r²SCAN run on ZnRu2Ce2 (Immm) (remark: without LO-TO splitting) finished: maximum zone-center phonon frequency (no LO-TO splitting) = 225 cm-1
SevenNet-l3i5+D3(BJ) (machine-learned potential) run on SiSe2 (Ibam), at p = 4 GPa (remark: doubtful: it relaxed to a cell whose proportions differ from the given one's by over 8%; without LO-TO splitting) finished: maximum zone-center phonon frequency (no LO-TO splitting) = 521 cm-1; vs experiment: SiSe2 (bulk chain structure of edge-sharing tetrahedra, Ibam) at ambient pressure: highest zone-centre phonon 515 cm⁻¹ (Raman)
r²SCAN run on YTi2S (R3m), at the lattice parameters of Ti2InS (remark: without LO-TO splitting) finished: maximum zone-center phonon frequency (no LO-TO splitting) = 461 cm-1
HSE run on Zn2Mg6N (Fm-3m) (remark: without LO-TO splitting) finished: maximum zone-center phonon frequency (no LO-TO splitting) = 481 cm-1
PET-OMAD-S (machine-learned potential) run on GaPt2TiSr (I-4m2), -0.5% equibiaxial strain in (001) (remark: without LO-TO splitting) finished: maximum zone-center phonon frequency (no LO-TO splitting) = 247 cm-1
r²SCAN run on Zn4MgSe5 (I-4m2) (remark: without LO-TO splitting) finished: maximum zone-center phonon frequency (no LO-TO splitting) = 338 cm-1
GGA-PBEsol run on ZnCsSb (P63/mmc) (remark: without LO-TO splitting) finished: maximum zone-center phonon frequency (no LO-TO splitting) = 202 cm-1
GGA-PBEsol run on NaCl-type TlI (remark: without LO-TO splitting) finished: maximum zone-center phonon frequency (no LO-TO splitting) = 54 cm-1; vs experiment: TlI (CsCl type, Pm-3m): zone-centre TO phonon 52 cm⁻¹
r²SCAN run on Ba2BN2Cl (R-3m) (remark: without LO-TO splitting) finished: maximum zone-center phonon frequency (no LO-TO splitting) = 1742 cm-1
SevenNet-l3i5 (machine-learned potential) run on AlCdCrF6 (P312), at the lattice parameters of CrCdInF6 (remark: without LO-TO splitting) finished: maximum zone-center phonon frequency (no LO-TO splitting) = 477 cm-1
r²SCAN run on Sn3Si5Ge8 (R3m) (remark: without LO-TO splitting) finished: maximum zone-center phonon frequency (no LO-TO splitting) = 397 cm-1
r2SCAN+D3(BJ) run on MoReS3Te (P3m1) (remark: without LO-TO splitting) finished: maximum zone-center phonon frequency (no LO-TO splitting) = 461 cm-1